Calculated properties

[PBE+D3(BJ)] WNbO₄ (No. 187), -3% biaxial strain in the (0001) plane, other dimensions held (remark: doubtful): energy relative to the unstrained structure = 44.55 meV atom⁻¹
[DFT-PBEsol] theta-CuGa2 (P4/mmm), -1.5% biaxial strain in the (001) plane: strain perpendicular to the (001) plane = 0.971 %
[DFT-r2SCAN] IrGe (Pnma): length of lattice vector a = 5.570 angstrom, b = 3.594 angstrom, c-axis length = 6.268 angstrom, density = 14.02 g/cm³, ⟨dNN⟩ = 2.484 angstrom, shortest Ir nearest-neighbour distance = 2.484 angstrom; vs lab value: a = 5.605, b = 3.484, c = 6.296 Å (orthorhombic MnP-type, Pnma setting, single crystal X-ray diffraction, on the paper's own axes)
[PBEsol+D3] ordered In₀.₅Ga₀.₅P₀.₅Sb₀.₅ (No. 119): volume per atom = 26.9 A^3/atom
[DFT-PBEsol] Si₂CGe (No. 115): C44 = 93.13 GPa
[DFT-PBEsol] gallium antimonide, on the lattice of InSb: B0 = 17 GPa; vs lab value: unstrained GaSb (cubic, F-43m): bulk modulus 55 GPa
[GFN1-xTB (tight binding)] WTi2V2C5 (R3m), +2.4% biaxial strain in the (0001) plane: volume per atom = 9.3 A^3/atom
[DFT-PBEsol] zinc-blende hafnium monocarbide (No. 216), +2.4% uniaxial strain along [111], other dimensions held: lowest zone-center optical phonon frequency (negative if imaginary) = 539.7 cm⁻¹